formula & space group & theory & result & expt. \\
\hline
trigonal yttrium oxyfluoride & - & DFT-r2SCAN & magnetic moment 0.00 μB/atom & - \\
tetragonal rubidium sodium manganese phosphide (RbNaMn2P2) & P4/nmm, tetragonal & r²SCAN+rVV10 & theoretical band gap 0.95 eV & - \\
Fe2W2O9 & I4/m & DFT-PBE & volume 22.7 Å³/atom & - \\
tetragonal LaOBr (lanthanum oxybromide) & P4/nmm, tetragonal & DFT-r2SCAN & volume 21.9 Å³/atom & volume 21.07 Å³/atom (diffraction) \\
Heusler Co2HfSn & Fm-3m & DFT-r2SCAN & density 11.45 g/cm³; energy above competing phases -61 meV/atom; cohesive energy 5.16 eV/atom; states at Fermi level 0.18 per eV per atom & density 11.56 g/cm³ (AlCu2Mn type, X-ray density) \\
AlGeMoO6 & Cmmm & r²SCAN+U & density 5.54 g/cm³ & - \\
tetragonal lanthanum platinum arsenide (La2PtAs) & I41/amd, tetragonal & DFT-r2SCAN & bulk modulus 73 GPa & - \\
cubic Li-Zn-Pb compound Li7Zn5Pb3 & P-43m, cubic & the learned potential PET-MAD, at its own relaxed structure and not DFT's & volume by a learned potential 17.82 Å³ per atom; formation energy by a learned potential -0.241 eV per atom; energy above rivals by a learned potential 54 meV per atom & - \\